DFT results

formula; space group; theory; remark; result; experiment
rhombohedral Ag₃TeO₃; R-3; r²SCAN; -; volume 24.8 Å³ per atom; -
SbTeCl; P3m1; r²SCAN; -; net magnetic moment 0.00 μB per atom; -
cubic La₂MgAl; Fm-3m; r²SCAN; -; formation energy -0.27 eV per atom; -
half-Heusler LiMgAs; -; HSE; -; calculated least direct gap 2.52 eV; -
monoclinic TiGe₂O₆; C2; GGA-PBE; -; formation energy -2.06 eV per atom; -
MgAl2Se4; P3m1; r²SCAN; -; calculated band gap 0.47 eV; -
tetragonal ordered Hg₀.₂₅Cd₀.₂₅Zn₀.₅Te; I-4; r2SCAN+rVV10; -; volume 31.2 Å³ per atom; -
YAu9; P4/m; r²SCAN; -; "shear modulus 18 GPa; Young's modulus 51 GPa"; -
rhombohedral Mn₄P₂S; R-3m; r2SCAN+rVV10; -; "density 4.52 g/cm³; cohesive energy 4.09 eV/atom"; -
HgSeS2; C2/c; r²SCAN; the crystal is unstable; energy given off on taking up O2 3.53 eV per molecule; -
monoclinic TlMoF₄; C2; r²SCAN; -; "density 5.83 g/cm³; energy above competing phases 40 meV/atom; cohesive energy 4.23 eV/atom"; -
hexagonal Cs₂TiGe₃O₉; P6₃/m; r2SCANh; -; "calculated least direct gap 4.69 eV; density 4.81 g/cm³; energy above competing phases -22 meV/atom"; -
RbCr2MoO8; P3m1; r²SCAN; -; net magnetic moment 0.00 μB per atom; -
tetragonal ThRh₂B₂C; I4/mmm; r²SCAN; -; calculated band gap 0.00 eV; -
tetragonal KOH·2H₂O; P4mm; GGA-PBEsol; -; volume 9.1 Å³ per atom; -
orthorhombic LuOBr; Pmmn; HSE; -; calculated least direct gap 5.78 eV; -
hexagonal Ba₂SrI₆; P-62m; vdW-DF-cx; -; calculated band gap 2.72 eV; -
trigonal TbHfN₂F; P3m1; r²SCAN; -; formation energy -2.43 eV per atom; -
γ-FeO(OH); Cmc21; r²SCAN; -; volume 9.2 Å³ per atom; volume = 9.32 Å³/atom (diffraction)
monoclinic Cs₂BiNbO₆; C2/m; r²SCAN; -; "density 5.88 g/cm³; cohesive energy 4.67 eV/atom"; -
tetragonal Mn₄FeIr; P4/nmm; r²SCAN; -; formation energy -0.19 eV per atom; -
hexagonal NaBaSbO₃; P6₃; GGA-PBE; -; net magnetic moment 0.00 μB per atom; -
triclinic Sr₄Ni₁₁O₂₅; P-1; r2SCAN+rVV10; -; volume 12.1 Å³ per atom; -
rhombohedral Cr₂S₃; R-3c; r²SCAN; -; volume 17.1 Å³ per atom; -
KNi2AlO6; C2/m; r2SCAN+rVV10; -; "shear modulus 42.9 GPa; Young's modulus 109 GPa"; -
orthorhombic U₃Ir₄Ge₄; Immm; r²SCAN; -; "density 14.08 g/cm³; energy above competing phases 30 meV/atom; cohesive energy 6.17 eV/atom; states at Fermi level 0.53 per eV per atom"; -
orthorhombic Ta₃B₃C; Cmcm; r²SCAN; -; net magnetic moment 0.00 μB per atom; -
hexagonal SrGdPt₈B₂; P6/mmm; r²SCAN; -; bulk modulus 190 GPa; -
orthorhombic CsLuF₄; C222₁; r²SCAN; -; formation energy -3.90 eV per atom; -
Sr2CoCrO5; Ima2; r2SCAN+U; -; "density 4.87 g/cm³; states at Fermi level 0.14 per eV per atom"; -
hexagonal LaNi₃CuZn; P-6m2; r²SCAN; -; volume 14.8 Å³ per atom; -
orthorhombic K₅Mo₃Re₈O₃₁; Amm2; r²SCAN; the magnetic order is undecided; net magnetic moment 0.02 μB per atom; -